* Pu5AsS4 (space group I4/m): r²SCAN (remark: 97% if the elements aren't told apart) fraction of the Wulff shape covered by the predominant {hkl} family 63 %
* wurtzite-derived β-CuGaO2: r²SCAN net magnetic moment μ 0.00 μB per atom
* LaZrRh (space group No. 129), element: Zr: r2SCAN, with a core hole mean Zr 3d5/2 core-level binding energy from core-hole calculations 178.98 eV, site-to-site spread in Zr 3d5/2 binding energy (max − min) 0.00 eV
* SrPdCu (space group Imma): r²SCAN volume per atom 19.4 Å3/atom
* Zn15RhO16 (space group Cm), (041) surface: r²SCAN γ_surf 1.07 J m-2
* ReOs (space group No. 187), compare: elements: DFT-LDA volume in the local-density approximation 13.99 Å3/atom, E_form calculated within the LDA -0.086 eV per atom
* La2Pd5Ge2 (space group No. 123), (001) slab: r²SCAN H adsorption energy (r2SCAN) -0.51 eV, S adsorption energy (r2SCAN) -2.33 eV, hydrogen adsorption energy minus sulfur adsorption energy with the r2SCAN meta-GGA functional 1.82 eV
* Co3CdN (space group No. 221): r²SCAN volume per atom 11.2 Å3/atom [lab value: volume 11.34 Å³/atom (diffraction)]
* Ag2ZnSnTe4 (space group I-4): r²SCAN shear modulus 16 GPa, Young's modulus 42 GPa
* Cu2ZnGeTe4 (space group No. 82), neutral Te monovacancy, Te-rich: r2SCAN+rVV10 formation energy 2.14 eV
* YPd4Si2 (space group No. 136), (100) slab: r²SCAN γ_surf 1.66 J m-2
* pyrargyrite Ag3SbS3: r²SCAN volume per atom 22.8 Å3/atom [lab value: volume 21.94 Å³/atom (diffraction)]
* Mg16Hf7ZrO32 (space group No. 12), (11-1) slab: r²SCAN γ_surf 1.31 J m-2
* La2Ru (space group No. 62), (010) slab: RPBE ΔE_CO* (RPBE) -1.498 eV
* Gd11LuAl20O48 (space group No. 22): HSE computed smallest direct gap 6.00 eV, computed band gap including spin-orbit coupling 5.96 eV
* Ti32C16PN16 (space group No. 8), no spin: r²SCAN E_f -1.39 eV per atom
* Y3C (space group No. 71): r²SCAN volume per atom 26.1 Å3/atom
* Zr4Ni3Ir (space group No. 25): r²SCAN E_f -0.58 eV per atom
* Sc3Mn2Ga6 (space group No. 62): r²SCAN E_f -0.53 eV per atom
* Rb2Zr3Te6 (space group C2/m): r2SCAN+rVV10 incompressibility 31 GPa
* MgTaN2 (space group No. 166): r²SCAN E_f -1.27 eV per atom
* Co2GaGe2 (space group No. 164), (10-10) slab, no spin: r²SCAN γ_surf 1.32 J m-2
* KNa3Li12Si4O16 (space group No. 87): r²SCAN shear modulus 40 GPa, Young's modulus 102 GPa
* SrB2S4 (space group P21/c): HSE HSE06 hole complexity factor 2.6, smallest eigenvalue of the HSE06 hole effective mass tensor 0.59 mₑ, maximum effective mass of holes over all directions with the HSE06 hybrid functional 12.18 mₑ, minimum vertical separation between the two highest valence bands near the VBM (HSE06) 0.00 eV, assured HSE06 complexity factor for holes 2.3, assured m*_DOS,h (HSE06) 2.56 mₑ
* Ti5ZnSb2 (space group I4/mcm), (110) surface: the study of adsorption in HSE06 (starting from r2SCAN's structures) HSE06 adsorption energy of CO -3.686 eV
* AuZnAl (space group No. 70), (100) slab: r²SCAN E_vac − E_F 4.49 eV
* BaRe2O8 (space group No. 164): r²SCAN volume per atom 18.6 Å3/atom
* Ba2DySbO6 (space group No. 225): r²SCAN E_f -2.96 eV per atom
* Rb8Li8Mg7FeO16 (space group No. 8): HSE computed E_gap 2.66 eV
* Mn3Fe (space group No. 71): r²SCAN (remark: the magnetic order is undecided) site magnetic moment (max.) 3.30 Bohr magnetons, spontaneous magnetization 0.00 T, spin polarization ratio at the Fermi energy (absolute value) 0.00 %
* Bi3(Se2O5)(SeO3)3F (space group No. 4), Bi-on-Se antisite defect: r2SCAN, against HSE06's band edges donor ionisation energy (E_C − E_D) 3.77 eV, acceptor charge transition level referenced to the VBM 1.37 eV, energy separation between the deepest defect level and the nearest band edge 1.37 eV
* Zr3GeO8 (space group No. 121): r2SCAN+rVV10 volume per atom 10.9 Å3/atom [lab value: volume 10.91 Å³/atom (diffraction)]